Computed values

compound  symmetry  method  remark  result  measured
RbTlB2Br8  R-3  r2SCAN shifted to the HSE06 gap + SOC  -  long-wavelength index of refraction 1.86; ε_∞ 3.45; index of refraction n for 589 nm light 1.90; optical birefringence (λ → ∞) 0.002; Δn at 589 nm 0.001; Abbe number (ν_d) 30  -
Gd(SO4)(OH)  P2_1/c, no. 14  r²SCAN  -  ΔE_hull 0.0 meV/atom; energy of cohesion 5.19 eV/atom; D_calc 5.11 g/cm3  -
NaFeTi3O8  Cm, no. 8  HSE06  -  calculated energy gap 3.93 eV  -
Ca2PoI2  P-3m1  HSE06  -  calculated minimum direct band gap 3.63 eV; calculated E_g^SOC 2.30 eV; calculated min. direct gap (incl. SOC) 2.91 eV  -
Ba3NbO6  P1, no. 1  r²SCAN  -  modulus of rigidity 29.1 GPa; E 78.3 GPa; transverse contraction ratio 0.34; D_calc 5.70 g/cm3; bulk modulus −V(∂P/∂V) 81.6 GPa; elastic anisotropy index Aᵁ 1.4  -
La2Pd3ZnGa4  P-4m2  r²SCAN  -  interband imaginary permittivity ε″ at 0.5 eV 89; interband imaginary permittivity ε″ at 0.75 eV 43; interband imaginary permittivity ε″ at 1 eV 33; interband imaginary permittivity ε″ at 1.25 eV 23; interband imaginary permittivity ε″ at 1.5 eV 21; interband imaginary permittivity ε″ at 2 eV 15  -
Pd3Pb2As  Cmc2_1, no. 36  r²SCAN  -  V/N 20.1 A^3/atom  volume 19.69 Å³/atom (diffraction)
BaMgF6  C2/m, no. 12  HSE06  -  calculated energy gap 3.09 eV  -
Mo2Co  I4/mcm, no. 140  r²SCAN  -  net magnetic moment μ 0.00 μ_B/atom  -
C10H8AuCl2N3O3  C2/c, no. 15  r2SCAN+rVV10  -  m_e* 6.40 mₑ  -
Ca2YMg2  Cmmm, no. 65  r²SCAN  -  μ_0M_s 0.025 T; spin polarization at the Fermi level -7 %  -
Fe2CoPt3  Cmmm, no. 65  r²SCAN  metallic, and in good metals electrons carry most of the heat  K/μ 2.48; longitudinal acoustic velocity 4.70 km/s; transverse elastic wave velocity v_t 2.41 km/s; average sound velocity 2.70 km/s; Debye temperature (Θ_D) 336 K; minimum lattice contribution to the thermal conductivity 0.92 W/m-K  -
La2Pt6InB  R-3m, no. 166  r²SCAN  -  V/N 19.1 A^3/atom  -
MnAl(HPO4)2(OH)·6H2O  P-1  r2SCAN+U+rVV10  -  avg. Bader vol. (Mn) 10.1 Å³; avg. Bader vol. (Al) 3.1 Å³; avg. Bader vol. (H) 1.7 Å³; avg. Bader vol. (P) 2.8 Å³; avg. Bader vol. (O) 16.1 Å³  -
Ca2Y3Pt2  C2/m, no. 12  r²SCAN  -  L* 80; a* value -1; b* (CIELAB color) 9; metric chroma C*_ab 9  -
PrGdV2O8  I-4m2, no. 119  r²SCAN  -  V/N 14.3 A^3/atom  -
Y4Cu3O4S4  I-42m, no. 121  r²SCAN  -  unscreened Drude ħω_p 1.49 eV; smallest principal Drude plasma energy ħω_p 0.83 eV; lowest plasmon energy ħω_pl 0.88 eV; spectral width of the transmission window above the plasmon 0.87 eV; opaque-surface solar absorptance α_sol 80 %; T_lum (film thickness 10 nm) 87 %  -
Cs3MoCl6  P-31c, no. 163  r2SCAN+U+rVV10  -  nearest-neighbour Mo–Cl distance 2.49 Å; nearest-neighbour Cs–Cl distance 3.38 Å  -
Y3RuAl3  C2/m  r²SCAN  -  unscreened Drude ħω_p 2.73 eV; smallest principal Drude plasma energy ħω_p 1.66 eV; lowest plasmon energy ħω_pl 14.07 eV; plasmonic quality factor −ε_1/ε_2 at 633 nm 0.10; opaque-surface solar absorptance α_sol 42 %; T_lum (film thickness 10 nm) 30 %  -
AlRuIrO6  P-31c  r²SCAN  -  O 2p electron count per atom (filled states) 4.9; oxygen 2p band centre (filled states only, Fermi level at zero) -4.65 eV  -
LaGaBi2  P6/mmm  r2SCAN+rVV10  -  K_0 59 GPa  -
Li2MgFeF6  P1, no. 1  r2SCAN+U  -  nearest-neighbour Li–F distance 1.89 Å; nearest-neighbour Mg–F distance 1.96 Å; nearest-neighbour Fe–F distance 1.99 Å  -
MnCoCuGa  F-43m, no. 216  r²SCAN  -  unscreened Drude ħω_p 6.64 eV; lowest plasmon energy ħω_pl 15.03 eV; plasmonic quality factor −ε_1/ε_2 at 633 nm 0.30; opaque-surface solar absorptance α_sol 39 %; T_lum (film thickness 10 nm) 35 %; ⟨ε_2^inter⟩ (800–2500 nm) 14  -
Mn2FeCoP2  Pmc2_1, no. 26  r²SCAN  -  net magnetic moment μ 0.00 μ_B/atom  -